Computed values

- Bi2Te2Se (space group R-3m), two-dimensional structure, 2L: PBE+D4 calculated minimum direct band gap 0.604 eV; vs experiment: bulk Bi2Te2Se (kawazulite, rhombohedral tetradymite-type, R-3m): band gap = 0.3 eV (single crystal, 295 K, infrared reflectance with Kramers-Kronig analysis)
- Mo2WNbS8 (space group P3m1), point defect Vac_S× (site 4 of 8), 36 atoms per supercell, pure elements as reference: rev-vdW-DF2 (remark: doubtful: it includes the strain energy of another functional's geometry) formation energy E_f 2.9 eV
- SnGeO2 (space group P4/nmm), point defect Vac_Sn×, 32 atoms per supercell, pure elements as reference: rVV10 formation energy E_f 3.3 eV
- Al4Sb3P (space group P-42m), point defect P_Al×, (001)-oriented, in-plane biaxial strain of -1%, supercell size 32 atoms: PBEsol mean radial displacement of the defect's first coordination shell (positive outward) 0.051 Å, maximum host-atom displacement Δr_max 0.218 Å
- Ti2FeS4 (001) (space group C2/m), t_film = 15.2 Å: r²SCAN work function φ 5.1 eV
- magnesium tin nitride (MgSnN2) (space group P-6m2), point defect Vac_Sn×, 32 atoms per supercell, pure elements as reference: PBEsol formation energy E_f 6.9 eV
- Cr2TiS4 (space group C2/m): MACE-MPA-0 (machine-learned potential) cell volume per atom 17 A^3/atom
- GaAlIn2P2As2 (space group Pm): PBEsol mean Ga–neighbor distance (4 nearest neighbors) 2.422 Å, mean Al–neighbor distance (4 nearest neighbors) 2.422 Å
- Al2GaInP4 (space group Pm): MACE-MPA-0 (machine-learned potential) cell volume per atom 22 A^3/atom
- Cu3AuOS (11-20) (space group R3m), t_film = 6.6 Å: HSE06 valence band maximum below the vacuum level 6.0 eV
- VRu3Zr3Si2 (space group P-62m): PET-MAD-S 1.6 (machine-learned potential) heat of formation -0.8 eV per atom
- scandium tantalate (ScTaO4) (space group C2/c): SevenNet-0 (machine-learned potential) heat of formation -3.2 eV per atom